Calculated properties

YScTa2Ir4Sb4 in Pm, 1 + 1 superlattice; DFT-HSE06; calculated VBM–CBM gap: 1.40 eV
Eu₄As₂O in I4/mmm; DFT-PBEsol; DOS within ~0.4 eV of E_F: 2.277 states/eV per atom; spin polarisation near the Fermi level: 98.52 %; highest spin moment of any atom: 6.806 Bohr magnetons
potassium gallium disulfide in C2; DFT-PBEsol; V/N: 30.0 A^3/atom
MnCo₂Sn in P4/mmm; DFT-r2SCAN; magnetic moment: 1.29 μB/atom [measured: MnCo2Sn (Fm-3m): saturation moment per atom = 1.235 μB (powder, 5 K, SQUID)]
Ag2PbS3 in Cmc21; DFT-HSE06 (remark: doubtful: the gap is so narrow that the bands may be crossed or inverted); calculated VBM–CBM gap: 0.13 eV
Pt₄NiCu₃ in P4/mmm; mBEEF (remark: doubtful: it includes the strain energy of another functional's geometry); E_form: -0.16 eV per atom
Ca₂Pb₂AsP in P4mm; PET-OMAD-S (machine-learned potential); elastic constant C44: 15.63 GPa; highest Γ-point phonon frequency of the simulation cell: 300.0 cm^-1; Poisson's ratio (Voigt–Reuss–Hill average): 0.290; polycrystalline longitudinal elastic wave velocity v_l: 3.305 km s⁻¹; v_t (polycrystal): 1.798 km s⁻¹; Debye temperature from elastic constants: 197.8 K
WMoRuRh in P4/mmm, 2 + 2 superlattice; PET-OMat-S (machine-learned potential); Voigt–Reuss–Hill shear modulus: 126.6 GPa; Young's modulus (Voigt–Reuss–Hill average): 328.4 GPa; elastic constant C11: 495.9 GPa; elastic constant C12: 99.36 GPa; elastic constant C13: 208.7 GPa; elastic constant C33: 404.4 GPa
CrCu3 in Pm-3m; rMS-RPBEl (remark: not the ground state; doubtful); V/N: 12.6 A^3/atom
LiBSe2 in I-42d; MS-PBEl; median optical transition energy: 6.461 eV
Ta2Nb2C3 in R-3m, 2 + 2 superlattice; DFT-HSE06; calculated VBM–CBM gap: 0.00 eV
LaGaTe₂ in Pmn2₁; DFT-HSE06 (remark: doubtful); RI at 589 nm: 4.711
V₅Cr in Cmmm; optPBE-vdW (remark: doubtful: it includes the strain energy of another functional's geometry); E_form: -0.02 eV per atom
TaWAs2 in P21/c, 2 + 2 superlattice; PET-OMat-S (machine-learned potential); Voigt–Reuss–Hill shear modulus: 75.36 GPa; Young's modulus (Voigt–Reuss–Hill average): 196.4 GPa; Poisson's ratio (Voigt–Reuss–Hill average): 0.303; polycrystalline longitudinal elastic wave velocity v_l: 4.647 km s⁻¹; v_t (polycrystal): 2.470 km s⁻¹; Debye temperature from elastic constants: 317.7 K
CaMnAsH in P4/nmm; DFT-PBEsol; DOS within ~0.4 eV of E_F: 0.401 states/eV per atom; spin polarisation near the Fermi level: -25.72 %; highest spin moment of any atom: 1.777 Bohr magnetons
Sr₂Ag₂PBi in P3m1; DFT-PBEsol; reflectance R at λ = 589 nm: 54.50 %; RI at 589 nm: 4.936; optical constant k at λ = 589 nm: 2.857; RI at 193 nm: 1.299; optical constant k at λ = 193 nm: 1.880
Mg2Zn2S2SeTe in Pmm2, 1 + 1 superlattice; MS0; E_form: -1.00 eV per atom
HfPd3 in Pm-3m; r2SCAN+SOC; DOS within ~0.4 eV of E_F: 0.395 states/eV per atom
Sr₃Ca₃SeTeS₄ in P1, m/n superlattice, m = 1, n = 1; DFT-HSE06; V/N: 27.4 A^3/atom
Ta₂MoWN₂ in P2₁/m, m/n superlattice, m = 2, n = 2; DFT-r2SCAN; V/N: 12.4 A^3/atom
HfTiNb₄ in Amm2, m/n superlattice, m = 1, n = 1; DFT-PBEsol; V/N: 17.9 A^3/atom
Pd₂AgAl in P4/mmm; WC; DOS within ~0.4 eV of E_F: 0.294 states/eV per atom
Lu₂SbAs in R3̄m; DFT-HSE06; V/N: 25.6 A^3/atom
Sc2TaNbN4 in R3m, 1 + 1 superlattice; PET-MAD-S 1.6 (machine-learned potential); elastic constant C44: 166.5 GPa; Poisson's ratio (Voigt–Reuss–Hill average): 0.207; polycrystalline longitudinal elastic wave velocity v_l: 7.937 km s⁻¹; v_t (polycrystal): 4.824 km s⁻¹; Debye temperature from elastic constants: 714.9 K